First-principles data

Th3Si2 (P4/mbm)
functional: r2SCAN+D4
unit-cell parameter a: 7.831 Å
c: 4.152 Å
experimental value: a = 7.835, c = 4.154 Å (diffraction)

zinc-blende GaAs (F-43m)
functional: r2SCAN
calculated E$_g$^dir: 0.96 eV
experimental value: band gap 1.42 eV (zincblende, 300 K, spectroscopic ellipsometry)